First-principles data

CuO₂ in Fd3̄m, no. 227 ((001) in-plane biaxial strain of +2%, no out-of-plane cell relaxation) was studied in GGA-PBE, where its DOS within ~0.4 eV of E_F equals 0.773 states/eV per atom, its spin polarization near E_F equals 57.36 %, its largest atomic spin magnetic moment equals 0.297 Bohr magnetons, its E_strained − E_unstrained equals 2.877 meV per atom and its average in-plane stress (tensile positive) equals 2.473 GPa.
Within LDA, In4Se3S in P3m1 (remark: doubtful: it includes the strain energy of another functional's geometry) is found to have a ΔH_f of -0.52 eV atom⁻¹.
cubic SrSnO3 in Pm-3m was studied in GGA-PBEsol (remark: doubtful), where its orientationally averaged effective hole mass (harmonic average) equals 0.991 m_0.
Within HSE, TiSiC₂ in P3m1, no. 156 is found to have a calculated band gap E_g of 1.85 eV.
Within HSE06@PBE, In2GaAlN4 in P3m1 is found to have a calculated band gap E_g of 1.35 eV.
Within GGA-PBE, In2GeSiO7 in Cm (+1.2% biaxial strain in the (010) plane) is found to have a distance from O to its farthest first-shell neighbor of 1.774 Å and an ε_zz (z normal to the (010) plane) of -1.328 %.
InSn in Pm3̄m, no. 221 was studied in PW91, where its DOS within ~0.2 eV of E_F equals 0.524 states/eV per atom, its ⟨v_F⟩ equals 12.89 10⁵ m/s, its single-crystal elastic constant C11 equals 34.48 GPa, its single-crystal elastic constant C12 equals 44.90 GPa and its single-crystal elastic constant C44 equals 11.02 GPa.
Within PET-OMat-S (machine-learned potential), ZrTa2N3 in C2/m (+1.5% uniaxial strain along [001]) is found to have a mean atomic volume of 11.3 Å3/atom.
A sheet of CrSSe (on the lattice of VSSe) was studied in GGA-PBE, where its DOS within ~0.2 eV of E_F equals 0.811 states/eV per atom, its spin polarization near E_F equals 84.89 % and its largest atomic spin magnetic moment equals 2.405 Bohr magnetons.
In₅Ga₃Se₅S₃ in Pm, no. 6 ((001) in-plane biaxial strain of +3%, no out-of-plane cell relaxation) was studied in HSE06@PBE, where its calculated band gap E_g equals 0.90 eV.
Ti7NiSi8 in Cm was studied in SevenNet-l3i5 (machine-learned potential), where its isotropic shear modulus μ (Hill approximation) equals 62.35 GPa and its VRH-averaged elastic modulus E equals 163.5 GPa.
Experiment gives La2Ti2O7 (monoclinic perovskite, P21) a band gap of 3.8 eV. Within GGA-PBE, pyrochlore La₂Ti₂O₇ in Fd3̄m, no. 227 is found to have a calculated minimum direct band gap of 2.903 eV.
Measurements on Co (cubic close-packed (fcc), nanocrystalline, Fm-3m) find an ordered moment of 1.8 μB (film, 21.6 nm, for Co, 300 K, SQUID magnetometry). Co in Fm-3m (started as fcc) was studied in r²SCAN, where its DOS within ~0.2 eV of E_F equals 0.659 states/eV per atom, its ⟨v_F⟩ equals 5.337 10⁵ m/s, its spin polarization near E_F equals -63.05 % and its largest atomic spin magnetic moment equals 1.854 Bohr magnetons.
Mg₂CdZn₂O₅ in R3m, no. 160 (-3% strain applied along the [0001] axis) was studied in GGA-PBEsol, where its calculated minimum direct band gap equals 0.634 eV.
Within PBE+D3(BJ), TiSnS₄ in P2/m, no. 10 (in the ZrSnS₄ lattice) is found to have a DOS within ~0.2 eV of E_F of 0.179 states/eV per atom.
Li2H2SbCl in Pm was studied in PET-OMat-S (machine-learned potential), where its lowest zone-center optical phonon frequency (negative if imaginary) equals -1212 cm^-1.
Experiment gives unstrained Ag (P63/mmc) a volume of 17.81 Å³/atom (diffraction). hcp Ag in P6₃/mmc, no. 194 (+1.5% isotropic strain within the (0001) plane) was studied in EAM (force field), where its mean atomic volume equals 17.4 Å3/atom.
LaAlO₃ in Imma, no. 74 (at a pressure of 8 GPa) was studied in GGA-PBEsol, where its average electron effective mass equals 0.58 m_0.
Pb3STe2 in I4/mmm (+1.2% uniaxial strain along [001]) was studied in PET-MAD-S 1.6 (machine-learned potential), where its mean atomic volume equals 32.7 Å3/atom.
Within PET-OMat-S (machine-learned potential), Sn₂Zr₂SSe₇ in P3m1, no. 156 (remark: doubtful: it includes the strain energy of another functional's geometry) is found to have a ΔH_f of -0.86 eV atom⁻¹.
Measurements on BiFeO3 (rhombohedrally distorted perovskite, R3c) at ambient pressure find an ordered moment of 4.11 μB (single crystal, for Fe). BiFeO₃ in P4mm, no. 99 (at a pressure of 2 GPa) was studied in rev-vdW-DF2, where its largest atomic spin magnetic moment equals 3.627 Bohr magnetons.
NiCu in Pmmn, no. 59 was studied in GGA-PBEsol, where its a-axis length equals 2.481 Å, its lattice parameter b equals 4.077 Å, its length of lattice vector c equals 4.303 Å, its ρ equals 9.328 g/cm^3, its mean NN distance equals 2.458 Å and its minimum distance from Ni to its nearest neighbors equals 2.458 Å.
In₆Sn in C2/m, no. 12 (-0.75% isotropic strain within the (001) plane) was studied in GGA-PBEsol, where its a-axis length equals 22.31 Å, its lattice parameter b equals 4.925 Å, its length of lattice vector c equals 3.258 Å, its ρ equals 7.512 g/cm^3, its mean NN distance equals 3.176 Å and its minimum distance from Sn to its nearest neighbors equals 3.216 Å.
Al3Ga3N4As2 in Amm2 (at 5 GPa) was studied in r²SCAN, where its DOS within ~0.4 eV of E_F equals 0.203 states/eV per atom.
SrSnS₃ in R3m, no. 160 was studied in HSEsol, where its calculated band gap E_g equals 0.59 eV.
Within GGA-PBE, ZrMoSe5 in I4mm is found to have a DOS within ~0.2 eV of E_F of 0.643 states/eV per atom.
Within GGA-PBE, GeSc2Se2Te2 in I-4m2 is found to have a mean atomic volume of 26.9 Å3/atom.
Within BLYP, trirutile Ta₂VO₆ (ferromagnetic) is found to have a net magnetic moment μ of 0.32 μ_B/atom.
Li₂MnF₆ in P3̄m1, no. 164 was studied in PBE+U, where its largest atomic spin magnetic moment equals 3.000 Bohr magnetons.
Within SCAN, CrI₂ in P2₁, no. 4 (+1.5% isotropic strain within the (010) plane) is found to have an average electron effective mass of 1.31 m_0.
Within BLYP, beta-TiPt is found to have a DOS within ~0.2 eV of E_F of 1.573 states/eV per atom and a ⟨v_F⟩ of 3.561 10⁵ m/s.
TaSbO5 in I4mm was studied in GGA-PBE, where its mean atomic volume equals 19.1 Å3/atom.